Computed values

the zirconium chloride ZrCl (R-3m) was studied in r2SCAN+D4, where its net spin moment equals 0.00 μB per atom.
Within DD-r2SCANH with spin-orbit coupling, Sr2BeO3 (Cmce) is found to have a calculated band gap Eg of 6.94 eV.
Within HSE06, SrThO₂Te (Cmcm) is found to have a net spin moment of 0.00 μB per atom.
GeIr₂Se₂S (P2₁) was studied in r2SCAN+rVV10, where its mean sound velocity (Debye average) equals 3.53 km s⁻¹, its highest acoustic velocity v_max over all propagation directions equals 5.93 km s⁻¹, its minimum sound velocity over all directions equals 2.88 km s⁻¹, its polycrystalline acoustic impedance equals 57.6 MRayl and its Cahill–Watson–Pohl κL,min at room temperature equals 0.89 W/m-K.
Within r2SCAN+rVV10, KNaSO₄ (P3m1) is found to have a density ρ of 2.79 g cm⁻³, a signed distance to the hull of all other phases (positive above) of 14 meV atom⁻¹ and a cohesive energy (E_coh) of 4.40 eV per atom.
NaY(IO3)4 (Cc) was studied in r2SCAN+rVV10, where its atomic volume equals 14.8 Å³/atom. In the lab, it shows a volume of 15.15 Å³/atom (293 K, diffraction).
the platinum boride Pt₃B₂ (P6₃/mmc) (NSP calculation) was studied in r2SCAN, where its atomic volume equals 12.3 Å³/atom.
the Y-Pt-Zn compound Y₂PtZn (Fm-3m) was studied in linear response in PBEsol, where its electron-phonon coupling constant λ equals 0.40.